Computed values

According to SevenNet-0 (machine-learned potential), the (112̄0) face of ordered Mg₀.₅Hg₀.₅Se in R3m (4.3 Å thick) has a surface formation energy of 0.2 J/m². According to SCAN, Cl at the O position (next to 1 Fe and 1 Nb) in barium iron niobate (Ba₂FeNbO₆) in P4/mmm (doped with 16.7% chlorine) (remark: not the ground state) has a DOS within ~0.4 eV of EF of 0.205 states/eV per atom, a DOS spin polarization near EF of -64.25 %, a total spin moment per cell of 3.904 μB and a largest single-site spin moment (m_max) of 3.689 μB. At the DFT (PBE) level, the (110) surface of rutile GeO2 in P42/mnm (12.7 Å film) shows a calculated bandgap of 1.3 eV. As measured, bulk GeO2 (rutile, P42/mnm) has a band gap of 4.68 eV (10 K, optical absorption). According to DFT (PBE), LaAuSn in P63mc (under +1.2% of biaxial strain in the (0001) plane) has a DOS within ~0.4 eV of EF of 0.210 states/eV per atom. At the MACE-MPA-0 (machine-learned potential) level, a neutral W-site vacancy (site 2 of 2) in ordered W₀.₇₅Mo₀.₂₅Si₂ in P2/m (relative to the pure elements, supercell of 24 atoms) shows an energy of formation of 3.0 eV. According to DFT (PBE), the (010) face of ordered YSc₀.₅In₀.₅N₂ in Cm (5.1 Å thick) has a mean nearest-neighbour (NN) spacing of 2.204 angstrom, a height difference between the highest and lowest nuclei in the film of 3.456 angstrom and a shortest nearest-neighbor distance of 1.985 angstrom. At the DFT-LDA level, the (112̄0) face of GaBP₂ in R3m (3.5 Å thick) shows a surface formation energy of 0.7 J/m². According to SevenNet-l3i5+D3(BJ) (machine-learned potential), NaNbO3 in R3c has a volume per atom of 12 Å³ per atom. In experiments on it, the volume is 11.93 Å³/atom (84 K, diffraction). According to DFT (PBEsol), HfZrTiN₃ in P3m1 has a lowest zone-center optical phonon frequency (negative if imaginary) of 130.3 1/cm. According to DFT (PBE), the (010) face of KCNS in Pbcm (9.9 Å thick) has an ionization potential (IP) of 5.9 eV. According to SevenNet-0 (machine-learned potential), the (112̄0) face of NaNbO₂ in P6₃/mmc (6.0 Å thick) has a surface formation energy of 1.4 J/m². At the DFT (PBE) level, Hg at the Al position in ordered In₀.₅Ga₀.₂₅Al₀.₂₅P in R3m (site fraction 1/4) (remark: doubtful) shows a total spin moment per cell of 0.334 μB and a largest single-site spin moment (m_max) of 0.025 μB. According to DFT (PBE), Y2ScAlN4 in P2/m has a hole effective mass (harmonic mean over directions) of 0.347 m₀, a G_Hill of 106.1 GPa, a Young's modulus E in the Hill approximation of 264.8 GPa, a Poisson's ratio (Voigt–Reuss–Hill average) of 0.248, a longitudinal sound speed in the polycrystalline material of 7.875 km s⁻¹ and a polycrystalline transverse sound velocity of 4.558 km s⁻¹. According to DFT (PBE), the (010) face of ordered Ta₀.₅Nb₀.₅Ga₃ in C2/m (5.7 Å thick) has a DOS within ~0.2 eV of EF of 0.487 states/eV per atom. According to PET-MAD-S 1.6 (machine-learned potential), Cs₂SnPbI₆ in P4/m has a volume per atom of 48 Å³ per atom. According to DFT (PBE), the (112̄0) face of NiAs-type chromium monotelluride in P6₃/mmc (4.1 Å thick) has a mean nearest-neighbour (NN) spacing of 2.744 angstrom, a height difference between the highest and lowest nuclei in the film of 2.758 angstrom and a shortest nearest-neighbor distance of 2.744 angstrom. At the r2SCAN meta-GGA level, Cs₃Mg₃Br₅Cl₄ in P1̄ shows an average bond length from Br to its 2 closest atoms of 2.688 angstrom. At the HSE06@PBE level, MgHgZnS₃ in P3m1 shows a calculated Eg^dir of 1.909 eV. At the DFT (PBEsol) level, the (100) face of titanium monosilicide (TiSi) in Cmmm (9.1 Å thick) (remark: doubtful) shows a DOS within ~0.2 eV of EF of 0.770 states/eV per atom. According to r²SCAN+D3(BJ), MgInAlO₄ in Imma has a calculated maximum gap around the Fermi energy of 3.383 eV and a calculated HOMO-LUMO gap of 3.383 eV. According to DFT (PBE), the (110) face of chalcopyrite zinc tin phosphide in I4̄2d (6.0 Å thick) has a surface formation energy of 0.8 J/m². According to DFT-LDA, the (010) face of silver copper sulfide (AgCuS) in Cmcm (13.4 Å thick) has an electron affinity (EA) of 4.8 eV. According to MACE-MPA-0 (machine-learned potential), Sc₂AlN₃ in C2/m (remark: without LO-TO splitting) has an ω_max(Γ) of 617 1/cm. According to DFT (PBEsol), MnFePdNi₂Pt₃ in Amm2 has a total magnetic moment per atom of 1.2 μB per atom. At the SevenNet-0 (machine-learned potential) level, ilmenite cadmium metastannate shows a volume per atom of 14 Å³ per atom. According to DFT (PBE), ordered Cd₀.₅Hg₀.₅S₀.₅Te₀.₅ in Pmm2 has a unit-cell parameter a of 4.465 angstrom, a lattice constant b of 4.474 angstrom and a c-axis length of 12.49 angstrom. According to DFT (PBEsol), the (001) face of rock salt aluminum arsenide (10.5 Å thick) has a DOS within ~0.2 eV of EF of 0.371 states/eV per atom. According to PBE0@PBE, an ultrathin sheet of ordered Sn₀.₇₅Ge₀.₂₅S₀.₂₅Se₁.₇₅ in Pm (thickness of 2 layers) has a calculated Eg^dir of 1.770 eV. At the DFT (PBE) level, the (101̄0) face of hcp titanium (10.2 Å thick) shows a DOS within ~0.2 eV of EF of 1.689 states/eV per atom. At the r²SCAN+D3(BJ) level, Br at the Te position in ordered HfS₀.₅SeTe₀.₅ in P3m1 (doped with 11.1% bromine) shows a unit-cell parameter a of 3.762 angstrom, a c-axis length of 12.58 angstrom, an average distance from the dopant site to its 3 nearest neighbors of 2.792 angstrom and a ΔV_atom/V_atom of -0.388 %. According to LAK, Pb₄SnSe₅ in R3̄m (remark: doubtful: it includes the strain energy of another functional's geometry) has an E_form of -0.6 eV per atom. According to DFT-LDA, Ge substituting for Ga (site 2 of 4) in Ga4TeSe2S in P3m1 (1 in 16) (remark: doubtful: the moment doesn't fit the electron count, so bands are partly filled on this k-mesh) has a total spin moment per cell of 0.557 μB and a largest single-site spin moment (m_max) of 0.160 μB.